Computed values

Compound	Symmetry	Case	Method	Volume [Å³/atom]	lab value
NiPSe₃	R-3	-	r2SCAN+rVV10	21.4	-
cesium barium europium chloride Cs₂BaEuCl₆	R3	-	PBE	39.0	-
lutetium iridium boride Lu₂Ir₅B₄	Fmmm	-	r2SCAN	13.5	-
AlCrO₇As	P-1	without spin polarization	r2SCAN	12.3	-
Yb₂LuO₅B	P2/m	-	r2SCAN	13.1	-
potassium erbium oxide K₃ErO₃	C2/m	-	r2SCAN	21.1	-
CaLa2As2I2	R-3m	-	PBE	36.9	-
GdPtGe2	Immm	-	r2SCAN	19.6	-
Rb2LiMoCl6	Fm-3m	-	r2SCAN+U+rVV10	24.9	-
GaTi₄CN₂	P6₃/mmc	-	r2SCAN	11.4	-
cesium sodium chromium fluoride CsNaCrF₆	F-43m	-	r2SCAN+U	17.0	-
AlO₃H₃	R3c	-	r2SCAN+D4	6.8	AlO3H3 (P21/c): volume = 7.39 Å³/atom (diffraction)
Ca₂PO₃N	Pnma	-	r2SCAN	12.3	-
MgAl2O4 spinel	Fd-3m	-	r2SCAN	9.4	volume = 9.45 Å³/atom (diffraction)
Sr-Mn-Cu-Bi compound SrMn₃Cu₂Bi₄	P-3m1	-	r2SCAN	24.3	-
UGeTe	I4/mmm	-	r2SCAN	25.6	volume = 24.73 Å³/atom (diffraction)